At the TASK level, rhombohedral SrB₂PtO₆ in R-3, #148 (-1.2% isotropic strain within the (0001) plane) shows a harmonic mean of the directional hole effective masses of 2.387 m0.
At the rev-vdW-DF2 level, monoclinic BiBr₃ in P2₁/c, #14 (-0.5% strain applied along the [010] axis) shows a conduction-band effective mass of 0.59 m0.
According to r2SCAN, orthorhombic Si₂CN₄ in Aea2, #41 (-0.5% strain applied along the [010] axis) has an elastic strain energy of 0.397 meV/atom and a tension-positive uniaxial stress of -1.915 GPa.
According to r2SCAN, orthorhombic CoW₄MoTa₆ in Imm2, #44 has a V/N of 16.4 Å³/atom.
According to PBEsol, rhombohedral ordered ZnS₀.₅Se₀.₅ in R3m, #160 (under 3 GPa pressure) has a harmonic mean of the directional hole effective masses of 0.287 m0.
According to PBEsol, SrMg2Co4Si4 in I-42m (at 5 GPa) has a V/N of 14.6 Å³/atom.
According to LDA, monoclinic GaIn₃S₄Te₂ in Cm, #8 has a computed band gap of 0.00 eV.
According to PBEsol, monoclinic MnBaSb₂O₈ in C2/m, #12 (magnetic ordering: UUD) has an avg. NN distance rNN of 1.942 Å.
At the HSE06+D3 level, thiourea (CH₄N₂S) in Pnma, #62 (under 3 GPa pressure) (remark: without LO-TO splitting) shows a highest optical phonon frequency at Γ of 3595 1/cm. When CH4N2S (Pnma) at ambient pressure is measured, the highest zone-centre phonon is 3377 cm⁻¹ (powder, FTIR transmission).
At the LAK level, rhombohedral PbB₂ZrO₆ in R-3, #148 shows a ΔEf of -2.82 eV/atom.
According to PBEsol, hexagonal Ga₂Pt₄TaSc in P-6m2, #187 (under 3 GPa pressure) has a V/N of 16.2 Å³/atom.
According to r2SCAN+D3(BJ)-ATM, orthorhombic C₂N₂S in Pbca, #61 has a conduction-band effective mass of 1.64 m0.
At the HSE06 level, monoclinic Al₄InBN₆ in Cm, #8 shows a computed Eg (direct) of 3.726 eV and a median optical excitation energy of 9.642 eV.
According to PBEsol, rhombohedral Cu₃Se₂ in R32, #155 has a density of states N(E) averaged over approximately EF ± 0.2 eV of 0.808 states/eV per atom.
According to N12, trigonal PtZrVS₆ in P3m1, #156 has a magnetization M of 0.12 μB/atom.
At the GW (G0W0 from r2SCAN) level, Ag4In4Se5S3 in P1 (+2% biaxial strain in the (001) plane, other dimensions held) shows a computed band gap of 0.92 eV.